With HSE06 hybrid DFT, we obtain for orthorhombic GeSeS in I2₁2₁2₁, #24 a calculated VBM–CBM gap of 3.0 eV.
With HSE06+D3, we obtain for KAgCO3 in P-6 a calculated VBM–CBM gap of 3.7 eV.
With HSE06 hybrid DFT, we obtain for AlGeTe3 in P-1 a calculated VBM–CBM gap of 0.9 eV.
Calculations on double perovskite Ba₂CdWO₆ with HSE06 hybrid DFT yield a calculated VBM–CBM gap of 4.6 eV.
When WOs (phase not stated) is measured, the band gap is 0 eV (a metal, no gap). Calculations on orthorhombic WOs in Pnma, #62 with r2SCAN meta-GGA yield a calculated VBM–CBM gap of 0.0 eV.
Calculations on orthorhombic Sr₂ZnP₂ in Ibam, #72 with HSE06 hybrid DFT yield a calculated VBM–CBM gap of 1.4 eV.
In experiments on Sr2SnO4 (Cmce), the optical gap is 4.6 eV (roughly, at an unstated temperature, by optical absorption). With HSE06 hybrid DFT, we obtain for Ruddlesden-Popper Sr₂SnO₄ in I4/mmm, #139 a calculated VBM–CBM gap of 4.6 eV.
Calculations on rhombohedral MgZrO₃ in R3c, #161 with DD-r2SCANH with spin-orbit coupling yield a calculated VBM–CBM gap of 7.6 eV.
Calculations on monoclinic MgTa₃H₄ in P2/m, #10 with r2SCAN meta-GGA yield a calculated VBM–CBM gap of 0.0 eV.
Experiment gives BaTeO3 (P21/m) an optical gap of 3.8 eV (from a Tauc plot for direct transitions, at an unstated temperature, by diffuse reflectance, on a powder). Calculations on rhombohedral BaTeO₃ in R3c, #161 with HSE06 hybrid DFT yield a calculated VBM–CBM gap of 3.9 eV.
Calculations on tetragonal ZnBe₂I₄Br₂ in P4̄n2, #118 with G0W0 with spin-orbit coupling yield a calculated VBM–CBM gap of 5.2 eV.
Calculations on orthorhombic Ti₂VIr₂B₂ in Cmmm, #65 with r2SCAN meta-GGA yield a calculated VBM–CBM gap of 0.0 eV.
Calculations on monoclinic OsRhAs₂ in P2₁/m, #11 with r2SCAN meta-GGA yield a calculated VBM–CBM gap of 0.0 eV.
With HSE06 hybrid DFT, we obtain for monoclinic Ba₈Ti₃SiS₁₆ in Cm, #8 a calculated VBM–CBM gap of 3.5 eV.
Calculations on tetragonal NaBaHg₂F₅ in I4/mcm, #140 with HSE06 hybrid DFT yield a calculated VBM–CBM gap of 2.4 eV.
With DD-r2SCANH with spin-orbit coupling, we obtain for Ge3(BO3)2 in R-3c a calculated VBM–CBM gap of 5.3 eV.